DFT results

ClO$_{5}$YZr$_{2}$ (space group P2$_{1}$/c) by GGA-PBEsol → bulk modulus 74 GPa
Al$_{2}$O$_{4}$Pb (space group Cmcm) by r²SCAN → net magnetic moment 0.00 μB per atom
Li$_{2}$PPt$_{3}$ (space group P4$_{3}$32) by r²SCAN → calculated band gap 0.00 eV
KNaNbO$_{6}$Sb (space group R3) by HSE06 → calculated band gap 4.29 eV
Ac$_{2}$BaO$_{4}$ (space group Pnma) by r²SCAN → density 8.06 g/cm³, energy above competing phases 18 meV/atom, cohesive energy 6.25 eV/atom
O$_{4}$RhV (space group P-42$_{1}$m) by r²SCAN → density 5.99 g/cm³, energy above competing phases 19 meV/atom, cohesive energy 5.40 eV/atom
AuKO (space group I4/mmm) by r²SCAN → calculated band gap 1.83 eV
B$_{4}$CKN$_{3}$ (0001) surface (space group P-6m2) by r²SCAN → ionization potential 1.30 eV
BaHf$_{3}$S$_{18}$Sb$_{3}$ScTa$_{2}$ (0001) surface (space group P321) by r²SCAN → surface energy 0.13 J/m²
Ca$_{7}$Cu$_{16}$NiO$_{32}$ (space group P2) by r²SCAN+U → formation energy -1.37 eV per atom
V3W2Bi2 (space group I4/mmm) by r²SCAN → formation energy 0.03 eV per atom
B$_{11}$Ba$_{4}$FO$_{20}$ (100) surface (space group Cmc2$_{1}$) by r²SCAN → surface energy 0.58 J/m²
Bi$_{2}$O$_{3}$ (space group I-43d) by r²SCAN → volume 21.9 Å³ per atom [experiment: Bi2O3 (P-421c): volume 16.91 Å³/atom (diffraction)]
OSeZr (space group P4/nmm) by r²SCAN+rVV10 → shear modulus 84 GPa, Young's modulus 213 GPa
CN$_{3}$Ti$_{6}$ (10-1) surface (space group P2$_{1}$/m) by r²SCAN → surface energy 2.17 J/m²
CuO$_{3}$V (space group R3c) by r²SCAN+U → bulk modulus 136 GPa
Al$_{2}$BaO$_{8}$Si$_{2}$ (space group P-3) by r²SCAN → formation energy -3.27 eV per atom [experiment: Al2BaO8Si2 (phase not stated): formation enthalpy -4222.1 kJ/mol, or -3.3661 eV/atom (298 K)]
Os$_{2}$SnTi (space group Fm-3m) by r²SCAN+rVV10 → density 14.73 g/cm³, energy above competing phases 70 meV/atom, cohesive energy 6.72 eV/atom
BFeTa (space group P-62m) by r²SCAN → bulk modulus 263 GPa
Br$_{3}$LiPb$_{3}$Se$_{4}$Si (space group P3m1) by HSE06 → net magnetic moment 0.00 μB per atom
Ca4Ga6O12(O2) (space group R3m), (10-11) surface by r²SCAN (remark: may be polar) → surface energy 1.24 J/m²
O$_{6}$TeW (space group R-3) by r²SCAN+U+rVV10 → formation energy -1.61 eV per atom
MgGa2SnN4 (space group P-421c), (101) surface by r²SCAN → ionization potential 5.18 eV
Ti2TaO2N (space group Amm2), (120) surface by r²SCAN → surface energy 2.08 J/m²
BaGeF6 (space group R-3m) by HSE06 → calculated least direct gap 8.56 eV
TiNiH3 (space group Cmcm) by r²SCAN → net magnetic moment 0.00 μB per atom
GeMg$_{16}$Te$_{18}$ (space group P3) by r²SCAN+rVV10 → volume 33.6 Å³ per atom
Al$_{17}$Pt$_{9}$Zn (space group I-4m2) by r²SCAN → net magnetic moment 0.00 μB per atom
B$_{6}$Mo$_{3}$Ni$_{20}$ (100) surface (space group Fm-3m), ISPIN = 1 by GGA-PBEsol → surface energy 2.97 J/m²
KEr2CuS4 (space group Cmcm) by r²SCAN → bulk modulus 61 GPa
BaO$_{3}$V (space group P1) by r²SCAN+U → volume 13.0 Å³ per atom
In$_{2}$Rh$_{3}$Ti (space group Cmmm) by r²SCAN → formation energy -0.67 eV per atom